Calculated properties

Within PET-OMat-S (machine-learned potential), GaHgInSe4 (Aem2) is found to have a lowest optical-branch frequency at the BZ center (negative for an imaginary mode) of 21.08 1/cm.
Within DFT-PBEsol, Cu2SnTe3 (Cc) is found to have a mean density of states in a window of roughly ±0.4 eV centred on E_F of 0.332 states/eV per atom.
Within HSE03, a sheet of VSeTe (remark: doubtful: the run may have ended in a false, metastable or unconverged electronic or spin state) is found to have a max. atomic spin moment m_s of 1.537 Bohr magnetons.
Within DFT (r2SCAN), alpha-manganese monotelluride (no spin) is found to have a mean density of states in a window of roughly ±0.4 eV centred on E_F of 0.919 states/eV per atom.
Within DFT-PBEsol, ordered ZnS0.5Te0.5 (P-4m2) (-2.25% biaxial strain in the (110) plane) (remark: without LO-TO splitting) is found to have a maximum zone-center phonon frequency (no LO-TO splitting) of 273 1/cm.
A sheet of HfSeTe (on the lattice of VSeTe) was studied in PW91, where its calculated E_gap equals 0.0 eV.
Within DFT-PBEsol, In4N5Y (I4/mmm) (on the lattice of YSc4N5) is found to have a lowest optical-branch frequency at the BZ center (negative for an imaginary mode) of 89.67 1/cm.
ordered AlSe0.25S0.75 (Pm) was studied in DFT-PBEsol, where its harmonic mean of the directional hole effective masses equals 0.853 m_e, its modulus of rigidity (Hill average) equals 15.08 GPa, its Young's modulus (Voigt–Reuss–Hill average) equals 38.91 GPa, its ν_H equals 0.290 and its v_L (polycrystal) equals 4.513 km s⁻¹.
CsIn4Se3 (P4/mmm) was studied in DFT (r2SCAN) (remark: doubtful: it includes the strain energy of another functional's geometry), where its heat of formation equals -0.4 eV per atom.
AgAuCa2Sb4 (P-4m2) was studied in PET-OMat-S (machine-learned potential) (remark: without LO-TO splitting), where its maximum zone-center phonon frequency (no LO-TO splitting) equals 171 1/cm.
Within PBE+D3(BJ), gamma-diindium trisulfide (P-3m1) (-2% biaxial strain in the (0001) plane) (remark: without LO-TO splitting) is found to have a maximum zone-center phonon frequency (no LO-TO splitting) of 304 1/cm. In experiments on unstrained In2S3 (tetragonal defect spinel, I41/amd), the highest zone-centre phonon is 367 cm⁻¹ (Raman scattering).
fergusonite YNbO4 (C2/c) was studied in MACE-MPA-0 (machine-learned potential), where its volume per atom equals 13 A^3/atom. In experiments on YNbO4 (C2/c), the volume is 12.22 Å³/atom (diffraction).